| Crystal | Symmetry | System | lab value | Theory | Remark | Result |
|---|---|---|---|---|---|---|
| ReMoO₆ | P4mm | - | - | GGA-PBEsol | - | mass density 5.814 g/cm^3; mean nearest-neighbour (NN) spacing 1.841 Å; length of lattice vector a 5.330 Å; c 3.802 Å; average distance from the Re site to its 5 nearest neighbors 1.863 Å |
| ordered MgSn₀.₅Ge₀.₅O₃ | R3 | at 4 GPa | - | GGA-PBEsol | - | volume per atom 10.3 Å^3/atom |
| α-Sn | - | - | Debye temperature 210 K (gray, calorimetric, low-temperature limit); Sn (I41/amd): Vickers hardness 0.05 GPa, transverse speed of sound 1670 m/s (298 K, rolled); Sn (beta (white tin), I41/amd): Poisson's ratio 0.33; Sn (white, I41/amd): longitudinal speed of sound 3.3 km/s (298 K) | r²SCAN | - | ν (Hill average) 0.256; Vickers hardness (empirical model) 3.831 GPa; longitudinal sound velocity vl (polycrystalline) 3.726 km s⁻¹; transverse elastic wave velocity in the polycrystal 2.134 km s⁻¹; Debye temperature (elastic) 215.0 K |
| WMoTe4 | P-3m1 | +2% uniaxial strain along [0001] | - | DFT-LDA | - | theoretical minimum direct band gap 0.922 eV |
| Ni₂Ag₃Cu₂Ga | Pmmm | -1% biaxial strain in the (001) plane | - | PET-OMat-S (machine-learned potential) | - | ΔE vs. the undeformed cell 0.773 meV/atom; mean in-plane stress (negative in compression) -0.923 GPa |
| GaAl2BAs4 | Cm | at 1 GPa | - | GGA-PBE | doubtful: the gap is so narrow that the bands may be crossed or inverted | theoretical energy gap 0.08 eV |
| InGaNSb | Pm | - | - | PET-OMat-S (machine-learned potential) | - | lowest optical phonon frequency at Γ (imaginary shown as negative) 31.90 cm-1 |
| ordered Sn₀.₇₅Si₀.₂₅Se₂ | Immm | - | - | MACE-MPA-0 (machine-learned potential) | without LO-TO splitting | ω_max(Γ) 255 cm-1 |
| Mg₃SeTe₂ | P6₃mc | - | - | SevenNet-l3i5 (machine-learned potential) | - | enthalpy of formation -0.99 eV atom⁻¹ |
| NaCl-type HoAs | - | - | - | GGA-PBE | - | density of states within about 0.2 eV of the Fermi energy 8.566 states/eV per atom; average Fermi velocity 0.308 10⁵ m/s; degree of spin polarisation around EF -97.29 %; largest on-site spin moment 3.660 Bohr magnetons |
| cubic perovskite YAlO₃ | Pm3̄m | - | YAlO3 (Pnma): bulk modulus 192 GPa | optB88-vdW | - | bulk modulus 206 GPa |
| CaWO₄ | I4₁/a | - | - | TASK | - | theoretical minimum direct band gap 4.948 eV |
| Sr₆Co₃NiO₁₂ | P1 | - | - | PBE+U | - | largest on-site spin moment 2.700 Bohr magnetons |
| Cs2AgInCl6 double perovskite | Fm-3m | at 0.5 GPa | Cs2AgInCl6 (Fm-3m) at ambient pressure: highest zone-centre phonon 298 cm⁻¹ (powder, Raman spectroscopy) | GGA-PBE | without LO-TO splitting | ω_max(Γ) 262 cm-1 |
| GeSiC | Imm2 | -2% biaxial strain in the (001) plane | - | GGA-PBEsol | - | volume per atom 13.8 Å^3/atom |
| ordered Ga₀.₅Al₀.₅Sb | R3m | +2% biaxial strain in the (0001) plane, other dimensions held | - | PET-MAD-S 1.6 (machine-learned potential) | without LO-TO splitting | ω_max(Γ) 309 cm-1 |
| Zr₃V₂S₂Se₈ | P3m1 | - | - | PBE+D3(BJ) | - | enthalpy of formation -1.09 eV atom⁻¹ |
| LuYTa2O8 | C2 | - | - | SevenNet-l3i5 (machine-learned potential) | - | bulk modulus 151 GPa |
| Ti₂N₂O | Cmc2₁ | - | - | GGA-PBEsol | - | mass density 2.849 g/cm^3; mean nearest-neighbour (NN) spacing 1.845 Å; length of lattice vector a 10.03 Å; lattice constant b 5.983 Å; c 5.427 Å; average distance from the Ti site to its 4 nearest neighbors 1.881 Å |
| Li₁₆Ta₂P₈O | R3̄ | - | - | MACE-MPA-0 (machine-learned potential) | - | enthalpy of formation -0.83 eV atom⁻¹ |
| CuC₂N₂Se₂ | - | ultrathin sheet, on the lattice of CuC2N2S2 | - | DFT-LDA | - | density of states within about 0.2 eV of the Fermi energy 0.425 states/eV per atom |
| Ru₂Ir₃Si₁₀ | I4/mmm | - | - | GGA-PBE | - | volume per atom 15.5 Å^3/atom |
| ScGaMgO4 | R3m | - | - | SevenNet-0 (machine-learned potential) | - | shear modulus (VRH average) 60.53 GPa; isotropic Young's modulus in the Voigt–Reuss–Hill (VRH) scheme 159.9 GPa; elastic tensor component C11 233.2 GPa; elastic tensor component C12 118.5 GPa; elastic tensor component C13 105.8 GPa; elastic tensor component C33 217.0 GPa |
| Fe₄Pt | R3̄m | - | - | BLYP | - | total magnetic moment per atom 2.26 Bohr magnetons per atom |